Simulation summary

Crystal  Symmetry  Case  Functional  Remark  Result  observed
ordered Mg0.5Zn0.5O  P-4m2  -1% equibiaxial strain in (001)  B3LYP  -  calculated minimum direct energy gap 3.859 eV  Mg0.5Zn0.5O (alloy, P63mc): band gap = 4.5 eV (film)
BeBi2Cs4  R-3m  -  PBEsol  -  incompressibility 11 GPa  -
Br2ClInSr  P2_1/m  -  PBEsol  -  formation energy -1.72 eV atom⁻¹  -
AsGe  C2/m  -  r²SCAN+D3(BJ)  -  average volume per atom 24.0 A^3/atom  -
KSrSb  F-43m  -  MS2  -  average volume per atom 42.5 A^3/atom  -
Ir5Al3  Cmmm  -  PET-OMat-S (machine-learned potential)  -  average volume per atom 14.2 A^3/atom  -
C40 Si2Ti  P6_222  -  r2SCAN  -  density of states N(E) averaged over approximately E_F ± 0.2 eV 0.381 states/eV per atom  -
NO3Sr2Ta  Cmcm  (010)-plane biaxial strain: -3.6%, cell clamped out of plane  PBEsol  -  mean biaxial stress (tension positive) -14.39 GPa  -
AuNb4  C2/m  -  PBEsol  -  average volume per atom 17.3 A^3/atom  -
LaAgTe  P4/nmm  +1.5% uniaxial strain along [100]  PBEsol  without LO-TO splitting  top zone-centre optical mode 147 cm-1  -
orthorhombic S2Si  -  -  rev-vdW-DF2  without LO-TO splitting  top zone-centre optical mode 600 cm-1  highest zone-centre phonon = 630 cm⁻¹ (bulk chain structure of edge-sharing tetrahedra, Raman)
F2O3Te2  P-1  -  BEEF-vdW  -  calculated band gap 3.50 eV  -